Calculated properties

Mn$_2$ZnGe$_2$O$_7$ (P-42$_1$m) by PBE+U → mean atomic volume 13.3 A^3/atom
Ti$_3$Ta$_3$Al$_2$C$_4$ (P3m1), -0.5% isotropic strain within the (10-10) plane by DFT-PBE → mean atomic volume 12.9 A^3/atom
tetragonal Sm3TbFe4O12 (P-42m, #111) by PBE+U → mean atomic volume 11.7 A^3/atom
Cs$_2$ZrBr$_3$I$_3$ (R3m), +2% isotropic strain within the (0001) plane by MACE-MPA-0 (machine-learned potential) → mean atomic volume 45.9 A^3/atom
KInSe$_2$ (I-42d) by DFT-PBEsol → mean atomic volume 31.7 A^3/atom; vs measured: KInSe2 (C2/c): volume = 31.17 Å³/atom (diffraction)
NiCu3 (I4/mmm) by EAM (force field) → mean atomic volume 11.6 A^3/atom
ordered Ga$_{0.125}$Al$_{0.875}$N (Pmm2), uniaxially strained by +0.5% along [001] by DFT-PBEsol → mean atomic volume 10.6 A^3/atom
Ga$_2$CS (R3m), uniaxially strained by +1% along [0001] by MS2 → mean atomic volume 16.5 A^3/atom
zinc-blende ZnSe (F-43m) by PBE+D3(BJ) → mean atomic volume 22.5 A^3/atom; vs measured: volume = 22.76 Å³/atom (diffraction)
Ga3As2P (P3m1) by PET-MAD-S 1.6+D3(BJ) (machine-learned potential) → mean atomic volume 21.6 A^3/atom
Hg2SeS (P-4m2), -1.2% biaxial strain in the (100) plane by DFT-PBE → mean atomic volume 28.7 A^3/atom
GdLa3Cu5As8 (Amm2) by PBE+U → mean atomic volume 20.0 A^3/atom
PdCd$_7$ (Pmm2) by PET-OMAD-S (machine-learned potential) → mean atomic volume 19.3 A^3/atom
ordered W$_{0.75}$Mo$_{0.25}$S$_{0.75}$Se$_{1.25}$ (Cm) by PBE+D3(BJ) → mean atomic volume 18.9 A^3/atom
Mg$_2$Zn$_4$S$_3$Se$_3$ (P3m1) by DFT-r2SCAN → mean atomic volume 22.2 A^3/atom
1T-nickel ditelluride, uniaxially strained by -3% along [0001] by PBE+D3(BJ) → mean atomic volume 21.4 A^3/atom; vs measured: unstrained NiTe2 (P-3m1): volume = 22.94 Å³/atom (diffraction)
silver carbonate (C2/m) by DFT-PBE → mean atomic volume 13.7 A^3/atom; vs measured: Ag2CO3 (P21/m): volume = 12.57 Å³/atom (diffraction)
B4 magnesium oxide by DFT-PBEsol → mean atomic volume 11.8 A^3/atom; vs measured: MgO (Fm-3m): volume = 9.35 Å³/atom (300 K, diffraction)
Na$_6$Cl$_5$I (Cmmm) by PET-OMat-S (machine-learned potential) → mean atomic volume 25.4 A^3/atom
Ga6P5As (P-4m2) by SevenNet-0 (machine-learned potential) → mean atomic volume 21.3 A^3/atom
lead zirconate (Amm2) by MACE-MPA-0 (machine-learned potential) → mean atomic volume 15.3 A^3/atom; vs measured: volume = 14.36 Å³/atom (diffraction)
InB$_5$N$_6$ (P-62m), external pressure of 4 GPa by r²SCAN+D3(BJ) → mean atomic volume 9.5 A^3/atom
AuAg$_2$NiIn (R3m) by DFT-r2SCAN → mean atomic volume 17.0 A^3/atom
LaFe$_2$P$_2$ (I4/mmm), +1.6% isotropic strain within the (001) plane by DFT-PBE → mean atomic volume 16.0 A^3/atom
PtPdTe$_2$S$_2$ (Pm), -0.8% isotropic strain within the (001) plane by r²SCAN+D3(BJ) → mean atomic volume 21.1 A^3/atom
NaSbTe$_2$ (P3m1) by DFT-PBEsol → mean atomic volume 38.1 A^3/atom
NbMo (Pm-3m) by DFT-PBE → mean atomic volume 16.9 A^3/atom
Heusler MnNi$_2$Ge (Fm-3m), uniaxially strained by -1.5% along [001] by PET-OMat-S (machine-learned potential) → mean atomic volume 12.1 A^3/atom
YGa$_2$N$_3$ (P3m1) by DFT-PBE → mean atomic volume 13.9 A^3/atom
KPb2 (Fd-3m) by PBE+D3(BJ) → mean atomic volume 34.8 A^3/atom; vs measured: KPb2 (P63/mmc): volume = 34.44 Å³/atom (diffraction)
SnGe$_2$Se$_2$Te (P3m1), uniaxially strained by +0.75% along [11-20] by DFT-PBE → mean atomic volume 26.6 A^3/atom
MgZn3O4 (I-42m), -1.5% biaxial strain in the (100) plane by DFT-PBE → mean atomic volume 12.2 A^3/atom